Calculations on Sc2GaIn3N6 [Cm, #8] (ε_biax = -3% in the (100) plane) with LAK yield a calculated minimum direct band gap of 2.247 eV. With r2SCAN meta-GGA, we obtain for Ba4PdO6 [R-3c, #167] (ε_biax = +2.4% in the (10-10) plane) (remark: doubtful) an energy difference ΔE with respect to the unstrained lattice of 8.770 meV/atom. Calculations on PtNiGeSi [Pm, #6] (ε_biax = -2% in the (100) plane) with DFT (PBEsol) yield a volume per atom of 13.7 Å³/atom. Calculations on ordered Cd0.25Mg0.75O [P3m1, #156] with PW91 yield a volume per atom of 13.5 Å³/atom. Calculations on MnPS3 [C2/m, #12] (ε_biax = -1.6% in the (001) plane) with DFT-LDA yield a largest on-site spin moment of 4.110 μB. In experiments on unstrained MnPS3 (C2/m), the ordered moment is 4.43 μB (for Mn, by neutron diffraction). With DFT (PBE), we obtain for LaAg3Si2 [P6/mmm, #191] a bulk modulus B of 86 GPa. With PET-MAD-S 1.6+D3(BJ) (machine-learned potential), we obtain for TiSnS4 [P-3m1, #164] (ε_biax = +1.6% in the (0001) plane) an energy difference ΔE with respect to the unstrained lattice of 5.665 meV/atom and an average in-plane normal stress (+ tensile, − compressive) of 2.598 GPa. Calculations on W2In2PC [Amm2] with MACE-MPA-0 (machine-learned potential) yield a ΔEf of 0.25 eV/atom.